Computed values

trigonal ordered Cd0.5Hg0.5Be2S3 (P3m1, no. 156)
functional: PBEsol
energy of formation: -0.75 eV per atom

monoclinic Ga3 Nb1 V2 (C2/m, no. 12)
functional: HSE06
energy of formation: -0.32 eV per atom

B4 magnesium selenide, (10-10) biaxial strain, ε = -1.2%
functional: PBEsol
lowest optical phonon at the zone centre (negative if imaginary): 52.68 cm⁻¹
mean lattice thermal conductivity at 300 K: 14.89 W/(m K)
lattice thermal conductivity across the c axis at 300 K: 14.03 W/(m K)
lattice thermal conductivity along the c axis at 300 K: 16.61 W/(m K)
mean lattice thermal conductivity at 300 K with a single isotope of each element: 15.80 W/(m K)

tetragonal Au1 Ba1 Ge2 In1 (I4mm, no. 107)
functional: r2SCAN
density: 8.002 g/cm³
mean distance to the nearest neighbour: 2.850 Å
lattice constant a: 4.797 Å
lattice constant c: 10.72 Å
mean distance from the In site to its 5 nearest neighbours: 2.809 Å

rhombohedral ordered In0.5Al0.5P0.5Sb0.5 (R3m, no. 160), uniaxial [1-100] strain of +1.2%
functional: HSE06
theoretical band gap: 0.19 eV

tetragonal As1 Li1 Sr1 (P4/nmm, no. 129)
functional: PBEsol
elastic Debye temperature: 316.6 K

tetragonal As4 Sc7 Zr1 (I-42m, no. 121)
functional: r2SCAN+SOC
volume: 19.9 Å³ per atom

trigonal Al4 As3 In2 Sb3 (P3m1, no. 156)
functional: HSEsol
theoretical band gap: 0.37 eV

hexagonal Ga2 Ni4 Ti1 Y1 (P-6m2, no. 187)
functional: HISS+SOC
theoretical band gap: 0.00 eV

BiNbO4 (Cmc21)
functional: PBEsol
remark: without LO-TO splitting
top optical phonon: 857 cm⁻¹
experiment: BiNbO4 (Pnna): highest zone-centre phonon = 894 cm⁻¹ (powder, Raman scattering at room temperature)

Ti3MoAl2C2 (P3m1)
functional: PBEsol
volume: 13.4 Å³ per atom

tetragonal aluminium arsenate (I-4, no. 82)
functional: r2SCAN
volume: 16.4 Å³ per atom
experiment: AlAsO4 (P3121): volume = 13.61 Å³/atom (173 K, diffraction)

SrIn2S2Se2 (Cccm)
functional: r2SCAN
volume: 28.0 Å³ per atom

monoclinic Fe1 Nb1 Ti2 V2 (C2/m, no. 12)
functional: HSE06
lowest optical phonon at the zone centre (negative if imaginary): 127.6 cm⁻¹

TiW2TaSi4 (Pmm2)
functional: LDA
theoretical band gap: 0.00 eV

tetragonal ordered Ba0.5Sr0.5In0.25Ga0.75Al (I4mm, no. 107)
functional: r2SCAN
volume: 27.4 Å³ per atom

CaP4 (P21/c)
functional: PET-OMAD-S (machine-learned potential)
remark: without LO-TO splitting
top optical phonon: 465 cm⁻¹

tetragonal Hf2 Pt1 V1 (P4/mmm, no. 123)
functional: HSE06
theoretical band gap: 0.00 eV

orthorhombic Ag1 Au2 In2 Ni3 (C222, no. 21)
functional: PBEsol
density: 12.46 g/cm³
mean distance to the nearest neighbour: 2.715 Å
lattice constant a: 5.510 Å
lattice constant b: 7.945 Å
lattice constant c: 5.526 Å
mean distance from Ag to its 12 nearest neighbours: 2.790 Å

tetragonal Ca2 Ge2 Ni1 Rh1 (P-4m2, no. 115)
functional: PET-OMat-S (machine-learned potential)
energy of formation: -0.61 eV per atom

tetragonal In1 Lu2 Zr1 (P4/mmm, no. 123), keeping the Sc2ZrIn lattice
functional: HISS
remark: doubtful
mean Fermi velocity: 4.944 10⁵ m/s

SnMoS2Se2 (P-6m2)
functional: LDA
volume: 20.3 Å³ per atom

cubic In1 Na2 Pb1 (F-43m, no. 216)
functional: r2SCAN+rVV10
density of states within about 0.2 eV of the Fermi level: 0.593 states/eV per atom
mean Fermi velocity: 6.442 10⁵ m/s

rhombohedral ordered Rb0.8K0.2H (R-3m, no. 166), -3% biaxial strain in (0001), no Poisson relaxation
functional: r2SCAN+D3(BJ)
mean electronic relative permittivity: 2.683
long-wavelength refractive index (mean over directions): 1.638
birefringence (extraordinary less ordinary index): 0.003